Computed values

At the CAM-B3LYP level, tetragonal AcAgOTe (P4/nmm) shows a calculated energy band gap of 4.68 eV. According to PBE0, chalcopyrite ZnSiP2 (at 5 GPa) has a calculated energy band gap of 2.54 eV. Experiment gives ZnSiP2 (I-42d) at ambient pressure a band gap of 2.08 eV (300 K, pseudodirect, reflectance spectra). At the DFT (LDA) level, orthorhombic Ba2CuO3 (barium copper oxide) (Immm) (+1% uniaxial strain along [001]) shows a calculated energy band gap of 0.00 eV. At the DFT-HSE06 level, monoclinic Sn2CdO2Cl2 (C2/m) shows a calculated energy band gap of 2.91 eV. At the TM level, orthorhombic La2PtGe3 (lanthanum platinum germanide) (Imm2) (on the lattice of La2PtSi3) shows a calculated energy band gap of 0.00 eV. According to N12-SX, rhombohedral BaCaS2 (barium calcium sulfide) (R-3m) has a calculated energy band gap of 3.17 eV. At the DD-RSH-CAM level, rhombohedral YAlO3 (yttrium aluminum oxide) (R-3c) shows a calculated energy band gap of 8.33 eV. At the HSE12s level, α-quartz GeO2 (-0.8% uniaxial strain along [1-100]) shows a calculated energy band gap of 5.91 eV. In the lab, unstrained GeO2 (hexagonal, quartz type, P3121) shows a band gap of 6.6 eV. According to AM05+SOC, Ta2VMo (Fm-3m) has a calculated energy band gap of 0.00 eV. According to DFT-HSE06, rhombohedral La-Ru-Zn compound La2RuZn3 (R-3m) has a calculated energy band gap of 0.00 eV. According to HSEsol, hexagonal Zr2NbN (zirconium niobium nitride) (P6_3/mmc) has a calculated energy band gap of 0.00 eV. According to HISS, ZrNiSi (Imma) has a calculated energy band gap of 0.00 eV. According to HISS, Ni2Co3Pd (P-6m2) (-1% biaxial strain in the (11-20) plane) (remark: doubtful: the cell isn't fully relaxed) has a calculated energy band gap of 0.00 eV. According to DFT-r2SCAN, orthorhombic ScVO4 (scandium vanadium oxide) (Cmcm) (on the lattice of AlVO4) has a calculated energy band gap of 3.12 eV. Experiment gives unstrained ScVO4 (I41/amd) an optical gap of 3.49 eV (77 K, lowest band of the luminescence excitation spectrum). According to SOGGA11-X, orthorhombic GaAl2BP4 (Pmm2) has a calculated energy band gap of 3.55 eV. According to DD-r2SCANH+SOC, cubic K2YO6Br (Fm-3m) (on the lattice of K2YO6I) has a calculated energy band gap of 3.30 eV. According to HISS, triclinic In5GaAs3PSb2 (P1) has a calculated energy band gap of 0.75 eV. At the r2SCAN+D3(BJ)-ATM level, tetragonal TaTiSb (tantalum titanium antimonide) (P4/nmm) (on the lattice of HfTiSb) shows a calculated energy band gap of 0.00 eV. At the DD-RSH-CAM level, trigonal Ba2CdF6 (barium cadmium fluoride) (P-3m1) (on the lattice of Ba2MgF6) shows a calculated energy band gap of 10.97 eV. According to r2SCAN+D3(BJ)-ATM, tetragonal CdHg2MgTe4 (cadmium mercury magnesium telluride) (I-4) has a calculated energy band gap of 0.84 eV. At the DSH+SOC level, orthorhombic PbLaNaSeTe2 (Cmcm) shows a calculated energy band gap of 1.32 eV. According to r2SCANh, rhombohedral Sn2Ge3SiN8 (R3m) (+0.75% uniaxial strain along [0001]) has a calculated energy band gap of 2.63 eV. According to DFT-HSE06, monoclinic Lu2Si2S7 (C2/m) has a calculated energy band gap of 2.55 eV. At the DFT-HSE06 level, BiSbIn2O6 (R3) shows a calculated energy band gap of 4.21 eV. At the DFT-r2SCAN level, tetragonal BaPt2B2C (I4/mmm) shows a calculated energy band gap of 0.00 eV. According to DFT-HSE06, Co3PdNi8 (C2/m) (remark: doubtful: the cell isn't fully relaxed) has a calculated energy band gap of 0.00 eV. At the evGW0@r2SCAN level, LiNbO3-type LiTaO3 shows a calculated energy band gap of 5.92 eV. In the lab, it shows a band gap of 4.7 eV. According to DFT-HSE06, monoclinic SrCuBiSe3 (strontium copper bismuth selenide) (P2_1/m) has a calculated energy band gap of 1.53 eV. According to evGW@r2SCAN, orthorhombic SrVNO2 (Ima2) (on the lattice of SrNbNO2) has a calculated energy band gap of 3.85 eV. According to DFT-HSE06, tetragonal BaMnRhP2 (barium manganese rhodium phosphide) (I-4m2) has a calculated energy band gap of 0.00 eV. According to HSEsol, monoclinic Cu2CdGeSeSTe2 (Cm) has a calculated energy band gap of 0.60 eV. At the DFT-HSE06 level, orthorhombic Ti-Ir-Rh-Sn compound Ti2Ir3RhSn2 (C222) shows a calculated energy band gap of 0.00 eV.